{"formula": "Pd2TiMg", "sg": "Immm", "xc": "r²SCAN", "ρ [g/cm3]": 7.567, "mean nearest-neighbour distance [Å]": 2.728, "mean interatomic distance between titanium and its 8 nearest neighbouring atoms [Å]": 2.728}
{"formula": "Cd4BeS2Se3", "sg": "Imm2", "xc": "PET-OMat-S (machine-learned potential)", "G_VRH [GPa]": 19.33, "isotropic Young's modulus in the Voigt–Reuss–Hill (VRH) scheme [GPa]": 51.64, "VRH Poisson's ratio": 0.336, "longitudinal sound velocity vl (polycrystalline) [km s⁻¹]": 3.979, "polycrystalline shear wave velocity [km s⁻¹]": 1.978, "θD from elastic constants [K]": 224.4}
{"formula": "V2ZrC2", "sg": "R-3m", "xc": "vdW-DF-cx", "D(E) averaged from about 0.2 eV below to about 0.2 eV above EF [states/eV per atom]": 0.443}
{"formula": "Cu2GeS3", "sg": "Imm2", "case": "-2.25% uniaxial strain along [010]", "xc": "PBEsol", "min. optical phonon freq. at Γ (imag. as negative) [1/cm]": 67.79}
{"formula": "Cu2RhTi", "sg": "I4/mmm", "xc": "r²SCAN", "D(E) averaged from about 0.2 eV below to about 0.2 eV above EF [states/eV per atom]": 0.400, "mean carrier speed at the Fermi energy [10⁵ m/s]": 4.043}
{"formula": "BiWO4", "sg": "Pnc2", "xc": "r²SCAN", "D(E) averaged from about 0.4 eV below to about 0.4 eV above EF [states/eV per atom]": 0.262}
{"formula": "Zn2Si2PAs3", "sg": "C2", "case": "biaxially strained by +2% in the (001) plane", "xc": "r²SCAN", "min. optical phonon freq. at Γ (imag. as negative) [1/cm]": 88.49, "relative permittivity εr (electronic contribution, averaged over directions)": 10.80, "mean long-wavelength refractive index": 3.286}
{"formula": "Ga7N3SbAs3", "sg": "R3", "xc": "TASK", "calculated energy gap [eV]": 1.1}
{"formula": "Hg5S4Se", "sg": "I-4", "xc": "HSE06", "calculated minimum vertical band gap [eV]": 0.260}
{"formula": "Cd4SSe2Te", "sg": "R3m", "xc": "optB88-vdW", "remark": "doubtful: it includes the strain energy of another functional's geometry", "ΔEf [eV per atom]": -0.5}
{"formula": "Sr4Se2BrCl3", "sg": "Cm", "xc": "DD-r2SCANH", "calculated minimum vertical band gap [eV]": 5.745}
{"formula": "AlCoSb", "sg": "F-43m", "xc": "r²SCAN", "remark": "without LO-TO splitting", "top zone-centre optical mode [1/cm]": 265}
{"formula": "In2Ba", "sg": "Imma", "case": "biaxially strained by +0.75% in the (001) plane", "xc": "WC", "volume [Å³/atom]": 32}
{"formula": "ZnAlAsS", "sg": "R3m", "case": "+1% biaxial strain in the (10-10) plane", "xc": "HSEsol", "calculated energy gap [eV]": 2.0}
{"formula": "Cu3NaO2", "sg": "P2", "xc": "PBEsol", "remark": "doubtful", "relative permittivity εr (electronic contribution, averaged over directions)": 6.309, "mean long-wavelength refractive index": 2.512}
{"formula": "Zr2Pd2LiAg", "sg": "Amm2", "xc": "SG4", "volume [Å³/atom]": 17}
{"formula": "AlGa3As3Sb", "sg": "R3m", "xc": "r2SCANh", "calculated energy gap [eV]": 0.8}
{"formula": "AlCl3", "sg": "R-3", "case": "at 1.5 GPa", "xc": "CHGNet 0.3.0+D3(BJ) (machine-learned potential)", "volume [Å³/atom]": 20, "experiment": "AlCl3 (C2/m) at ambient pressure: volume 22.09 Å³/atom (diffraction)"}
{"formula": "Sn6STe5", "sg": "P-3m1", "xc": "r²SCAN", "ΔEf [eV per atom]": -0.3}
{"formula": "Cu4AgZr", "sg": "F-43m", "xc": "r2SCAN+rVV10", "ΔEf [eV per atom]": -0.2}
{"formula": "BaO3", "sg": "Aea2", "xc": "optB88-vdW", "electron effective mass [m0]": 1.41}
{"formula": "Ta3ZrSi4Te4", "sg": "I4mm", "xc": "SCAN+rVV10", "volume [Å³/atom]": 21}
{"formula": "ZrCuIn", "sg": "F-43m", "xc": "MACE-MPA-0 (machine-learned potential)", "incompressibility [GPa]": 90}
{"formula": "Al4LaY", "sg": "F-43m", "case": "using the YScAl4 cell parameters", "xc": "HSE06", "calculated energy gap [eV]": 0.0}